## BaAuGa2 in Cmcm
PET-MAD-S 1.6 (machine-learned potential) results
G_VRH: 21.17 GPa
Young's modulus (Voigt–Reuss–Hill average): 56.11 GPa
polycrystalline Poisson's ratio ν (Hill average): 0.325
polycrystalline longitudinal elastic wave velocity vl: 3.215 km s⁻¹
polycrystalline transverse sound velocity: 1.636 km s⁻¹
ΘD (elastic): 187.0 K

## ordered Ag3In0.5Al0.5 in P4/mmm, Cd_Ag defect (next to 8 Ag, 2 Al and 2 In), sublattice concentration 1/24
r2SCAN+SOC results
remark: doubtful: it includes the strain energy of another functional's geometry
substitutional energy: 0.0 eV

## Rh3Ni in Pmmm, (110) surface, 10.8 Å film
HSEsol results
work function Φ: 5.2 eV

## ScNiP in Pnma, (001) surface, thickness t = 14.0 Å
HSE06 results
remark: doubtful: it includes the strain energy of another functional's geometry
E_surf: 2.2 J m⁻²

## zinc selenide in R3m
r2SCAN results
volume per atom: 23 Å³ per atom
observed: ZnSe (F-43m): volume = 22.76 Å³/atom (diffraction)

## Na2HgBr4 in Cmmm
LDA results
calculated largest energy gap near the Fermi level: 1.845 eV
calculated E_LUMO − E_HOMO: 1.845 eV

## RbIrPoO6 in P312, (11-20) surface, thickness t = 5.5 Å
HSE06 results
remark: doubtful: the cell may not be fully relaxed
calculated VBM–CBM gap: 1.5 eV

## Ba3Zn2SnPb3 in Cm
PET-OMAD-S (machine-learned potential) results
bulk elastic modulus: 27 GPa